DFT results

formula & symmetry & theory & hydrostatic bulk modulus [GPa] & observed \\
\hline
Cu2Al2Te3S & C2 & r2SCAN+rVV10 & 65.0 & - \\
Yb(H2SO4)2(HSO4)2 & P-1 & r2SCAN+rVV10 & 15.5 & - \\
Al2SnO4 & Ama2, No. 40 & DFT-r2SCAN & 64.7 & - \\
Cu5ScS4 & Immm, No. 71 & DFT-r2SCAN & 96.8 & - \\
YInTe2 & R3m, No. 160 & r2SCAN+rVV10 & 32.9 & - \\
Mn2Co3IrGa2 & P-4m2, No. 115 & DFT-r2SCAN & 159 & - \\
Tl4Zn3F10 & I4/mmm, No. 139 & DFT-r2SCAN & 59.7 & - \\
La3AgZn & Cmcm, No. 63 & DFT-r2SCAN & 37.2 & - \\
Bi2SiO5 & C2/c & DFT-r2SCAN & 44.3 & Bi2SiO5 (monoclinic ferroelectric, Cc): bulk modulus = 69 GPa (300 K, high-pressure synchrotron powder XRD) \\
Th3SnN3 & C2/m, No. 12 & DFT-r2SCAN & 106 & - \\
PbTc2O3F6 & P-3m1 & DFT-r2SCAN & 99.4 & - \\
Ba3CaF8 & I4/mmm, No. 139 & DFT-r2SCAN & 66.1 & - \\
metavariscite-type InPO4·2H2O & - & DFT-r2SCAN & 54.5 & - \\
Ti5Fe3 & P4/mmm, No. 123 & DFT-r2SCAN & 154 & - \\
LaPd3Rh4O12 & Im-3, No. 204 & DFT-r2SCAN & 237 & - \\
NaYP2O7 (sodium yttrium pyrophosphate) & P2_1, No. 4 & DFT-r2SCAN & 30.6 & - \\
PrB2O4Cl & P-1 & DFT-r2SCAN & 76.6 & - \\
Ba2Ti2O5 & Pmmm, No. 47 & r2SCAN+U & 134 & - \\
AlSiO3(OH) & P21/c & DFT-r2SCAN & 111 & - \\
Sc7Ni2Te2 & Imm2, No. 44 & DFT-r2SCAN & 76.9 & - \\
Y5Mg4Ru & P4/mmm, No. 123 & DFT-r2SCAN & 48.5 & - \\
Cd2Si2As3P & C2 & DFT-r2SCAN & 71.7 & - \\
Ca2ZnSb2 & Pnma, No. 62 & r2SCAN+rVV10 & 33.7 & - \\
Ti2NiGe2 & C2/m, No. 12 & DFT-r2SCAN & 153 & - \\